Simulation summary

At the r²SCAN level, Zn3CdIn2P2N8 (space group P1) shows a static dielectric constant ε_0 of 11.1.
At the r²SCAN level, Ba4As2HBr (space group R-3m) (+3% biaxial strain in the (0001) plane, other dimensions held) shows a static dielectric constant ε_0 of 28.3.
At the r²SCAN level, Ga2PoSe4 (space group I4/m) shows a static dielectric constant ε_0 of 14.6.
At the r²SCAN+D3(BJ) level, CsLi2SbBr6 (space group R-3) shows a static dielectric constant ε_0 of 9.8.
At the r²SCAN level, PoRb2 (space group I4/mmm) shows a static dielectric constant ε_0 of 5.7.
According to r²SCAN, AlBiCd2O6 (space group R3) (in the Mg2AlBiO6 lattice) has a static dielectric constant ε_0 of 17.9.
In the lab, unstrained Ga2S3 (γ, F-43m) shows a static permittivity of 7.5 (298 K, infrared reflectivity). At the r²SCAN level, hexagonal gallium sesquisulfide (+1% (0001) biaxial strain) shows a static dielectric constant ε_0 of 9.3.
According to r²SCAN, In2N5Sc2Y (space group Cm) (+3% (001) biaxial strain) has a static dielectric constant ε_0 of 81.8.
At the GGA-PBEsol level, Ca2Cl3N3Sr3Zn (space group Cm) shows a static dielectric constant ε_0 of 12.8.
At the r²SCAN level, ordered Mg0.75Zn0.25S (space group I-42m) shows a static dielectric constant ε_0 of 6.8.
At the GGA-PBEsol level, Ca3STe2 (space group I4/mmm) shows a static dielectric constant ε_0 of 17.5.
At the GGA-PBEsol level, AgH6RhSr (space group F-43m) shows a static dielectric constant ε_0 of 12.8.
According to r²SCAN, calcium pyrovanadate (space group P-1) has a static dielectric constant ε_0 of 13.6.
At the r²SCAN level, CuLuO2 (space group P63/mmc) shows a static dielectric constant ε_0 of 10.5.
As measured, Ca(La0.5Ta0.5)O3 (alloy, perovskite, P21/c) has a static permittivity of 23 (ceramic, microwave frequency). At the r²SCAN level, Ca2LaO6Ta (space group R-3) shows a static dielectric constant ε_0 of 28.8.
According to GGA-PBEsol, Cd4MgS4Se (space group R3m) ((11-20) in-plane biaxial strain of +2.4%, no out-of-plane cell relaxation) (remark: doubtful) has a static dielectric constant ε_0 of 10.1.
According to r²SCAN, CdMg2S3 (space group Cc) has a static dielectric constant ε_0 of 7.0.
At the GGA-PBEsol level, NNbO2Sr (space group P4mm) (+4.5% [100]/[001] shear strain) shows a static dielectric constant ε_0 of 32.0.
At the GGA-PBEsol level, F2FrK (space group R-3m) shows a static dielectric constant ε_0 of 9.1.
In the lab, unstrained CdTe (F-43m) shows a static permittivity of 10.6. According to GGA-PBEsol, zincblende cadmium(II) telluride (+1.12% [001]/[110] shear strain) (remark: doubtful) has a static dielectric constant ε_0 of 12.0.
At the r²SCAN level, NaLi3Cl2I2 (space group C2) shows a static dielectric constant ε_0 of 5.0.
At the GGA-PBEsol level, Cd2HfO6Sn (space group R3) (-1.5% (0001) biaxial strain) shows a static dielectric constant ε_0 of 19.2.
According to r²SCAN, Ge2N2O (space group Cmc21) (uniaxial ε_[010] = +2%, ε_⊥ = 0) has a static dielectric constant ε_0 of 7.1.
In the lab, Ge3N4 (phase not stated) shows a static permittivity of 6.5 (film). According to r²SCAN, beta-germanium(IV) nitride (+3.6% [1-100]/[11-20] shear strain) has a static dielectric constant ε_0 of 9.4.